Calculated properties

Task: estimate the r2SCAN result for KZnB3O6 [P-1].
Answer: frequency-pressure slope of the highest phonon mode 3.8 cm-1/GPa, mode gamma of the highest-energy phonon 0.08 and bulk modulus (K) 32 GPa

Task: estimate the r²SCAN+rVV10 result for the yttrium boride YB [Cmcm].
Answer: frequency-pressure slope of the highest phonon mode 10.6 cm-1/GPa, mode gamma of the highest-energy phonon 0.77, minimum phonon Gruneisen parameter with a low-frequency cutoff of 50 cm-1 0.54 and bulk modulus (K) 69 GPa

Task: estimate the r2SCAN result for Mg3Ir intermetallic [P6_3/mmc].
Answer: frequency-pressure slope of the highest phonon mode 5.7 cm-1/GPa, mode gamma of the highest-energy phonon 1.38, minimum phonon Gruneisen parameter with a low-frequency cutoff of 50 cm-1 -0.1 and bulk modulus (K) 83 GPa

Task: estimate the r2SCAN result for the strontium palladium arsenide SrPdAs [P6_3/mmc].
Answer: frequency-pressure slope of the highest phonon mode 4.8 cm-1/GPa, mode gamma of the highest-energy phonon 1.46, minimum phonon Gruneisen parameter with a low-frequency cutoff of 50 cm-1 0.1 and bulk modulus (K) 67 GPa

Q: What does r2SCAN give for the indium iridium oxide In6IrO12 [R-3]?
A: The frequency-pressure slope of the highest phonon mode is 4.8 cm-1/GPa, the mode gamma of the highest-energy phonon is 1.11, the minimum phonon Gruneisen parameter with a low-frequency cutoff of 50 cm-1 is 0.81 and the bulk modulus (K) is 170 GPa.

Task: estimate the r2SCAN result for TiO2-II.
Answer: frequency-pressure slope of the highest phonon mode 4.1 cm-1/GPa, mode gamma of the highest-energy phonon 1.13, minimum phonon Gruneisen parameter with a low-frequency cutoff of 50 cm-1 -0.11 and bulk modulus (K) 228 GPa
Measurements on TiO2 (Pbcn) find a bulk modulus of 258 GPa (powder).

Q: What does r2SCAN give for Fe7Co intermetallic [Im-3m]?
A: The frequency-pressure slope of the highest phonon mode is 3.0 cm-1/GPa, the mode gamma of the highest-energy phonon is 1.93, the minimum phonon Gruneisen parameter with a low-frequency cutoff of 50 cm-1 is 1.1 and the bulk modulus (K) is 205 GPa.

Task: estimate the r2SCAN result for the magnesium zirconium nitride MgZr3N [Pm-3m].
Answer: frequency-pressure slope of the highest phonon mode 7.6 cm-1/GPa, mode gamma of the highest-energy phonon 1.94, minimum phonon Gruneisen parameter with a low-frequency cutoff of 50 cm-1 0.86 and bulk modulus (K) 132 GPa

Q: What does r2SCAN give for the niobium phosphide NbP [I4_1md]?
A: The frequency-pressure slope of the highest phonon mode is 2.4 cm-1/GPa, the mode gamma of the highest-energy phonon is 1.17, the minimum phonon Gruneisen parameter with a low-frequency cutoff of 50 cm-1 is 1.17 and the bulk modulus (K) is 193 GPa.
In experiments on NbP (I41md), the bulk modulus is 207 GPa (synchrotron XRD in a diamond anvil cell).

Task: estimate the r2SCAN result for the tantalum iron germanide TaFeGe [Pnma].
Answer: frequency-pressure slope of the highest phonon mode 2.8 cm-1/GPa, mode gamma of the highest-energy phonon 1.63, minimum phonon Gruneisen parameter with a low-frequency cutoff of 50 cm-1 0.4 and bulk modulus (K) 184 GPa

Q: What does r2SCAN give for chalcopyrite GaAlAs2?
A: The frequency-pressure slope of the highest phonon mode is 6.1 cm-1/GPa, the mode gamma of the highest-energy phonon is 1.23, the minimum phonon Gruneisen parameter with a low-frequency cutoff of 50 cm-1 is -1.1 and the bulk modulus (K) is 74 GPa.

Task: estimate the r2SCAN result for chalcopyrite CdSiAs2 [I-42d].
Answer: frequency-pressure slope of the highest phonon mode 6.9 cm-1/GPa, mode gamma of the highest-energy phonon 1.22, minimum phonon Gruneisen parameter with a low-frequency cutoff of 50 cm-1 -1.9 and bulk modulus (K) 68 GPa

Task: estimate the r2SCAN result for the lanthanum magnesium silicide LaMgSi2 [I4_1/amd].
Answer: frequency-pressure slope of the highest phonon mode 6.8 cm-1/GPa, mode gamma of the highest-energy phonon 1.11, minimum phonon Gruneisen parameter with a low-frequency cutoff of 50 cm-1 1.06 and bulk modulus (K) 74 GPa

Q: What does r2SCAN give for the silver vanadium fluoride Ag6VF12 [R-3]?
A: The frequency-pressure slope of the highest phonon mode is -3.0 cm-1/GPa, the mode gamma of the highest-energy phonon is -0.24, the minimum phonon Gruneisen parameter with a low-frequency cutoff of 50 cm-1 is -3.33 and the bulk modulus (K) is 47 GPa.

Task: estimate the r2SCAN result for CrN [P-6m2].
Answer: frequency-pressure slope of the highest phonon mode 4.1 cm-1/GPa, mode gamma of the highest-energy phonon 1.68, minimum phonon Gruneisen parameter with a low-frequency cutoff of 50 cm-1 1.68 and bulk modulus (K) 223 GPa
Experimentally, CrN (Pnma) has a bulk modulus of 243 GPa (zero-pressure modulus from compression).

Task: estimate the r2SCAN result for D019 MoCo3 [P63/mmc].
Answer: frequency-pressure slope of the highest phonon mode 2.4 cm-1/GPa, mode gamma of the highest-energy phonon 1.90, minimum phonon Gruneisen parameter with a low-frequency cutoff of 50 cm-1 0.6 and bulk modulus (K) 227 GPa

Task: estimate the r2SCAN result for the hafnium cobalt phosphide Hf4CoP [P4/mcc].
Answer: frequency-pressure slope of the highest phonon mode 4.2 cm-1/GPa, mode gamma of the highest-energy phonon 1.95, minimum phonon Gruneisen parameter with a low-frequency cutoff of 50 cm-1 0.4 and bulk modulus (K) 144 GPa

Task: estimate the r2SCAN result for Mo2Ga2C [P63/mmc].
Answer: frequency-pressure slope of the highest phonon mode 4.8 cm-1/GPa, mode gamma of the highest-energy phonon 1.30, minimum phonon Gruneisen parameter with a low-frequency cutoff of 50 cm-1 0.32 and bulk modulus (K) 166 GPa
Measurements on it find a bulk modulus of 139 GPa (synchrotron X-ray diffraction in a diamond anvil cell).

Task: estimate the r2SCAN result for β-Ca2SiO4.
Answer: frequency-pressure slope of the highest phonon mode 5.0 cm-1/GPa, mode gamma of the highest-energy phonon 0.55, minimum phonon Gruneisen parameter with a low-frequency cutoff of 50 cm-1 0.28 and bulk modulus (K) 109 GPa
Measurements on it find a bulk modulus of 103 GPa (powder).

Task: estimate the r2SCAN result for Mg3ZnO4 [R-3m].
Answer: frequency-pressure slope of the highest phonon mode 4.1 cm-1/GPa, mode gamma of the highest-energy phonon 1.06, minimum phonon Gruneisen parameter with a low-frequency cutoff of 50 cm-1 1.05 and bulk modulus (K) 173 GPa

Task: estimate the r2SCAN result for SrAuSi3 [I4mm] (remark: In frozen waves, with the same functional and other k-points, the mode nearest to the one at 375 cm⁻¹ lies at 356, so that frequency is doubtful).
Answer: frequency-pressure slope of the highest phonon mode 5.8 cm-1/GPa, mode gamma of the highest-energy phonon 1.39, minimum phonon Gruneisen parameter with a low-frequency cutoff of 50 cm-1 1.14 and bulk modulus (K) 90 GPa

Q: What does r²SCAN+U give for the calcium manganese oxide Ca3Mn2O7 [I4/mmm]?
A: The frequency-pressure slope of the highest phonon mode is 6.7 cm-1/GPa, the mode gamma of the highest-energy phonon is 1.58, the minimum phonon Gruneisen parameter with a low-frequency cutoff of 50 cm-1 is 0.8 and the bulk modulus (K) is 171 GPa.

Q: What does r2SCAN give for ε-Ti2N?
A: The frequency-pressure slope of the highest phonon mode is 4.7 cm-1/GPa, the mode gamma of the highest-energy phonon is 1.57, the minimum phonon Gruneisen parameter with a low-frequency cutoff of 50 cm-1 is -1.5 and the bulk modulus (K) is 216 GPa.

Q: What does r2SCAN give for GeSi3O8 [P3_221]?
A: The frequency-pressure slope of the highest phonon mode is -1.8 cm-1/GPa, the mode gamma of the highest-energy phonon is -0.06, the minimum phonon Gruneisen parameter with a low-frequency cutoff of 50 cm-1 is -0.5 and the bulk modulus (K) is 41 GPa.

Q: What does r2SCAN give for Hf3Cu4Si4 [Immm]?
A: The frequency-pressure slope of the highest phonon mode is 4.2 cm-1/GPa, the mode gamma of the highest-energy phonon is 1.72, the minimum phonon Gruneisen parameter with a low-frequency cutoff of 50 cm-1 is 1.5 and the bulk modulus (K) is 163 GPa.

Q: What does r2SCAN give for HfTi7N8 [Fm-3m]?
A: The frequency-pressure slope of the highest phonon mode is 3.3 cm-1/GPa, the mode gamma of the highest-energy phonon is 1.42, the minimum phonon Gruneisen parameter with a low-frequency cutoff of 50 cm-1 is 1.14 and the bulk modulus (K) is 290 GPa.

Q: What does r2SCAN give for Co5GaAl4 intermetallic [P4/mmm]?
A: The frequency-pressure slope of the highest phonon mode is 3.8 cm-1/GPa, the mode gamma of the highest-energy phonon is 1.54, the minimum phonon Gruneisen parameter with a low-frequency cutoff of 50 cm-1 is 1.4 and the bulk modulus (K) is 174 GPa.

Task: estimate the r²SCAN+rVV10 result for K2P2S6 [Immm].
Answer: frequency-pressure slope of the highest phonon mode 4.2 cm-1/GPa, mode gamma of the highest-energy phonon 0.10, minimum phonon Gruneisen parameter with a low-frequency cutoff of 50 cm-1 0.0 and bulk modulus (K) 16 GPa

Task: estimate the r2SCAN result for the yttrium iron boride Y4Fe3B6 [C2/m].
Answer: frequency-pressure slope of the highest phonon mode 9.5 cm-1/GPa, mode gamma of the highest-energy phonon 1.12, minimum phonon Gruneisen parameter with a low-frequency cutoff of 50 cm-1 0.0 and bulk modulus (K) 100 GPa

Q: What does r2SCAN give for the cerium nickel silicide Ce3Ni6Si2 [Im-3m]?
A: The frequency-pressure slope of the highest phonon mode is 4.0 cm-1/GPa, the mode gamma of the highest-energy phonon is 1.32, the minimum phonon Gruneisen parameter with a low-frequency cutoff of 50 cm-1 is 0.2 and the bulk modulus (K) is 107 GPa.

Task: estimate the r2SCAN result for B19 TiAu.
Answer: frequency-pressure slope of the highest phonon mode 2.1 cm-1/GPa, mode gamma of the highest-energy phonon 1.50, minimum phonon Gruneisen parameter with a low-frequency cutoff of 50 cm-1 0.4 and bulk modulus (K) 145 GPa

Task: estimate the r2SCAN result for RuP3O9 [C2/c].
Answer: frequency-pressure slope of the highest phonon mode 2.5 cm-1/GPa, mode gamma of the highest-energy phonon 0.14, minimum phonon Gruneisen parameter with a low-frequency cutoff of 50 cm-1 -0.6 and bulk modulus (K) 70 GPa